Calculated properties

compound, space group, system, method, remark, result, experimental value
orthorhombic Ta₆NiPt₃, "Amm2, #38", "biaxial ε_∥ = +1.5%, (100) plane", PET-OMat-S (machine-learned potential), -, frequency of the lowest Γ-point optical mode (negative values denote imaginary frequencies) 41.09 cm^-1, -
rhombohedral Mg₂ZnBe₃As₃H₃, "R3, #146", -, SOGGA, -, density of states within about 0.4 eV of the Fermi energy 0.128 states/eV per atom, -
tetragonal HfTa₂Mo, "P4/mmm, #123", -, HSE06, -, density of states within about 0.2 eV of the Fermi energy 0.966 states/eV per atom; Fermi-surface average of v_F 4.716 10⁵ m/s, -
rhombohedral KGdTe₂, "R3̄m, #166", [0001] axis strained uniaxially by +0.8%, PET-OMat-S (machine-learned potential), -, volume per atom 37.3 Å³/atom, unstrained KGdTe2 (R-3m): volume 35.66 Å³/atom (diffraction)
tetragonal TiTa₃Nb₄, "P4/mmm, #123", -, PBEsol, -, bulk modulus K 181 GPa, -
Ti4CN3, Pmmm, -, r2SCAN, -, density of states within about 0.2 eV of the Fermi energy 0.389 states/eV per atom; polycrystalline shear modulus in the Voigt-Reuss-Hill approximation 206.5 GPa; Hill-averaged Young's modulus 499.7 GPa; ν_VRH 0.210; longitudinal wave speed c_L in a polycrystal 10.33 km/s; S-wave velocity of the polycrystalline material 6.261 km/s, -
rhombohedral InAl₄P₄As, "R3m, #160", -, GFN1-xTB (tight binding), -, volume per atom 22.4 Å³/atom, -
α-Hf, -, "biaxial ε_∥ = +1%, (101̄0) plane", PET-MAD-S 1.6 (machine-learned potential), -, frequency of the lowest Γ-point optical mode (negative values denote imaginary frequencies) 78.59 cm^-1, -
orthorhombic Zr₄RhCu, "Cmmm, #65", same cell size and shape as Ti₄RhCu, PBEsol, without LO-TO splitting, highest optical phonon frequency at Γ 318 cm^-1, -
monoclinic K₂Pd₂PtTe₄, "C2/m, #12", -, HLE17, doubtful, electron band mass 0.69 mₑ, -
tetragonal MoZn₈, "I4/mmm, #139", -, PBEsol, without LO-TO splitting, highest optical phonon frequency at Γ 203 cm^-1, -
cubic SrMgZnAl, "F4̄3m, #216", pressure: 1.5 GPa, HSE06, -, volume per atom 22.9 Å³/atom, -
Cd3Hg2S4Se, R3m, -, PBEsol, doubtful: the gap is so narrow that the bands may be inverted, reciprocal of the direction-averaged inverse hole effective mass 0.121 mₑ, -
tetragonal Zr₂RuIn, "P4/mmm, #123", pressure: 16 GPa, PET-OMAD-S (machine-learned potential), -, volume per atom 17.4 Å³/atom, -
rhombohedral KRb₂Cu₃AsP, "R3m, #160", -, PBEsol, -, formation energy per atom -0.25 eV per atom, -
WInO4, P21/c, -2.4% uniaxial strain along [100], PBEsol, -, density of states within about 0.4 eV of the Fermi energy 0.401 states/eV per atom; strain energy 2.849 meV/atom; uniaxial stress (tension positive) -3.086 GPa, -